{"formula": "Ni2GeSi", "sg": "P21", "case": "(100) surface, 9.1 Å film", "xc": "r2SCAN", "DOS near EF (about ±0.2 eV) [states/eV per atom]": 0.342}
{"formula": "Mg2CdZnO4", "sg": "Amm2", "case": "Cd-site In, 1/4 substitution", "xc": "PBEsol+D3", "calculated largest Eg near the Fermi energy [eV]": 1.414, "calculated energy of the lowest unoccupied state relative to the highest occupied state [eV]": 0.000}
{"formula": "TiVO4", "sg": "Cm", "xc": "r2SCAN", "net spin moment [μB/atom]": 0.17}
{"formula": "TaSiC2", "sg": "P63mc", "xc": "PBEsol", "DOS near EF (about ±0.4 eV) [states/eV per atom]": 0.278}
{"formula": "MgTiO3", "sg": "C2/m", "xc": "PBE", "lowest ω_opt(Γ) (< 0 if imaginary) [cm-1]": 109.7, "mean electronic dielectric constant ε∞": 3.897, "n∞ (orientational average)": 1.974, "experiment": "MgTiO3 (geikielite (hexagonal), R-3): refractive index 2.19 (mean index)"}
{"formula": "PtZnAl4", "sg": "I422", "case": "(100) surface, 9.2 Å film", "xc": "LDA", "mean nearest-neighbor separation [Å]": 2.504, "slab thickness d between the centres of the outermost atoms [Å]": 7.495, "shortest interatomic contact [Å]": 2.459}
{"formula": "zinc-blende SiC(110) surface", "case": "7.7 Å film with H-terminated surfaces", "xc": "PBE", "E_vac − E_CBM [eV]": 3.04}
{"formula": "TaNbP2", "sg": "Cm", "xc": "PBE", "formation energy [eV/atom]": -1.00}
{"formula": "In6P3SbAs2", "sg": "P31m", "case": "P-site S, 1/9 substitution", "xc": "PBEsol", "remark": "doubtful", "substitution energy [eV]": -0.26}
{"formula": "CsSbS2", "sg": "P21/c", "case": "S-site Cl (6-fold site), dopant: Cl, 6.25%", "xc": "HSE06@PBE", "remark": "doubtful", "calculated largest Eg near the Fermi energy [eV]": 1.328}
{"formula": "TaWSSe3", "sg": "P3m1", "case": "S-site Bi, 1/4 substitution", "xc": "rev-vdW-DF2", "DOS near EF (about ±0.4 eV) [states/eV per atom]": 0.352}
{"formula": "Ruddlesden–Popper Cs2CdCl4", "sg": "I4/mmm", "xc": "SevenNet-l3i5 (machine-learned potential)", "V/N [Å3/atom]": 35.5, "experiment": "volume 33.36 Å³/atom (diffraction)"}
{"formula": "Ga2SeS", "case": "As substituting for Se in a sheet, 1 in 8", "xc": "PBE", "E_vac − E_CBM [eV]": 5.54}
{"formula": "ZrPtSi", "sg": "Pnma", "xc": "PBE", "cell parameter a [Å]": 6.642, "cell length b [Å]": 3.925, "c-axis length [Å]": 7.603, "experiment": "a = 6.597, b = 3.902, c = 7.54 Å (powder XRD, on the paper's own axes)"}
{"formula": "CoNiSi2(001) surface", "sg": "P21", "case": "t_film = 8.8 Å", "xc": "AM05", "DOS near EF (about ±0.2 eV) [states/eV per atom]": 0.488}
{"formula": "TiReGe", "sg": "P31m", "xc": "AM05", "DOS near EF (about ±0.4 eV) [states/eV per atom]": 0.308}